Calculated properties

Calculations on Mn1 O2 (space group P4_2/m, no. 84) with r²SCAN+U yield a mean atomic volume of 14 A^3/atom. In the lab, Mn1 O2 (P42/mnm) shows a volume of 9.21 Å³/atom (diffraction).

Calculations on Hf1 Mn1 Rh1 Zr1 (space group F-43m, no. 216) with r²SCAN yield a mean Bader atomic volume of hafnium of 13.9 Å³, a mean Bader atomic volume of zirconium of 13.4 Å³, a mean Bader atomic volume of manganese of 16.8 Å³ and a mean Bader atomic volume of rhodium of 22.3 Å³.

Calculations on Mg1 O10 P2 Sb2 (space group P1, no. 1) with r²SCAN yield an elastic stiffness C44 of 38.2 GPa, an elastic stiffness C55 of 21.0 GPa, an elastic stiffness C66 of 30.3 GPa, an elastic stiffness C14 of 16.7 GPa, an elastic stiffness C15 of 1.1 GPa and an elastic stiffness C16 of 4.9 GPa.

With r²SCAN+U, we obtain for Fe1 Na1 O4 Pb1 (space group Pmc2_1, no. 26) a mean Bader charge on sodium atoms of 0.88 e, a mean Bader charge on lead atoms of 2.08 e, a mean Bader charge on iron atoms of 1.92 e and a mean Bader charge on oxygen atoms of -1.22 e.

Calculations on Co4 Ga1 (space group P-1, no. 2) with r²SCAN yield a μ0M of 1.38 T and a degree of spin polarisation at the Fermi energy of -57 %.

With r²SCAN, we obtain for Sr2Pt4Sn3Sb (space group P-4m2) a strontium 4d density of states at the Fermi energy per eV per strontium atom of 0.39, a platinum 5d density of states at the Fermi energy per eV per platinum atom of 0.29, a tin 5s density of states at the Fermi energy per eV per tin atom of 0.068, a tin 5p density of states at the Fermi energy per eV per tin atom of 0.51, an antimony 5s density of states at the Fermi energy per eV per antimony atom of 0.062 and an antimony 5p density of states at the Fermi energy per eV per antimony atom of 0.28.

With r²SCAN, we obtain for LiPuHfS4 (space group Imma) an electron density-of-states effective mass of 0.25 m_0, a conduction-band effective DOS at room temperature of 3.2e+18 per cm³, a separation between the lowest conduction band and the next one of the same spin of 0.16 eV, an opposite-spin CB edge relative to the overall CB minimum of 0.19 eV, a hole effective mass mh* of 5.9 m_0 and a valence-band density-of-states effective mass of 2.1 m_0.

With r²SCAN+U, we obtain for MgCoP2O7 (space group C2) an electron density-of-states effective mass of 40 m_0, a conduction-band effective DOS at room temperature of 6.2e+21 per cm³, a separation between the lowest conduction band and the next one of the same spin of 0.44 eV, a hole effective mass mh* of 13 m_0, a valence-band density-of-states effective mass of 13 m_0 and a 300 K effective density of valence-band states NV of 1.1e+21 per cm³.